Computed values

* Ti$_{2}$Ru$_{4}$SnGe [I4$_{1}$/amd]: DFT (r2SCAN) shear modulus 127 GPa, Young's modulus 322 GPa
* Mg$_{3}$CrGa$_{12}$As$_{16}$ [I-43m]: r2SCAN+rVV10 energy of formation -0.35 eV/atom
* Sr2PdHO2 [Immm], (001) surface: r2SCAN+rVV10 surface energy 0.88 J/m2
* MnMoTeO$_{6}$ [P2$_{1}$2$_{1}$2]: r2SCAN+U+rVV10 volume 13.3 Å³/atom
* Si$_{15}$AsSe$_{16}$S$_{16}$ [P1]: hybrid DFT (HSE06) calculated band gap 0.90 eV
* KTi₃Nb₂N₆ [P3̄m1]: DFT (r2SCAN) volume 11.0 Å³/atom
* Ta$_{3}$Au(41-50) slab [R-3m]: DFT (r2SCAN) surface energy 2.49 J/m2
* W2N3 [P63/mcm], (11-23) surface: DFT (r2SCAN) surface energy 2.49 J/m2
* Li$_{2}$RuAl [Fm-3m]: DFT (r2SCAN) density 4.71 g/cm³, cohesive energy 3.17 eV/atom, states at Fermi level 0.51 per eV per atom
* half-Heusler LiZnAs [F-43m]: DFT (r2SCAN) calculated band gap 1.20 eV; vs lab value: band gap 1.51 eV (300 K, optical absorption edge)
* CaMg$_{2}$AsP [P2$_{1}$/c]: derived from a search for surface states (r2SCAN) share of the crystal's semilocal gap that the face keeps 100 %
* Ta2BN [Cmcm]: DFT (r2SCAN) volume 10.9 Å³/atom
* CsHf$_{6}$Te$_{2}$Se$_{2}$ [P-4m2]: r2SCAN+rVV10 density 8.80 g/cm³, energy above competing phases 34 meV/atom, cohesive energy 5.58 eV/atom, states at Fermi level 0.43 per eV per atom
* NiAl3V4O16 [P-1]: r2SCANh (remark: the magnetic order is undecided) net moment 0.00 μB/atom
* InSb$_{2}$Se [P-1]: G0W0@r2SCAN (with r2SCAN's spin-orbit coupling added) calculated least direct gap by G0W0 with spin-orbit coupling 1.15 eV, calculated excess of the least direct gap over the band gap by G0W0 with spin-orbit coupling 0.19 eV
* KTmZrSe$_{4}$ [P2/c]: G0W0@r2SCAN (remark: 4f levels left out) calculated excess of the least direct gap over the band gap by G0W0, before the exciton 0.00 eV
* MgTe [P-3m1]: G0W0 with spin-orbit coupling calculated band gap 3.46 eV; vs lab value: MgTe (F-43m): band gap 3.6 eV
* Ba$_{3}$Y$_{4}$O$_{9}$(01-12) slab [R3]: DFT (r2SCAN) surface energy 0.94 J/m2
* Ag$_{8}$AuTa$_{7}$F$_{48}$ [C2/m]: DFT (r2SCAN) density 5.82 g/cm³, energy above competing phases 5 meV/atom, cohesive energy 4.66 eV/atom
* KBa$_{2}$Ge$_{3}$SbSe [C2/m]: r2SCAN+rVV10 bulk modulus 30 GPa
* InGaSe2 [P63mc]: hybrid DFT (HSE06) calculated least direct gap 1.31 eV, calculated band gap with spin-orbit coupling 1.28 eV
* Na2CdSiSe4 [Pc]: DFT (r2SCAN) net moment 0.00 μB/atom
* NaSr$_{2}$Ti$_{3}$ON$_{5}$ [P4/nmm]: DFT (r2SCAN) volume 14.1 Å³/atom
* LiBiS$_{2}$ [R-3m]: DD-RSH-CAM with spin-orbit coupling calculated excess of the least direct gap over the band gap by DD-RSH-CAM 0.00 eV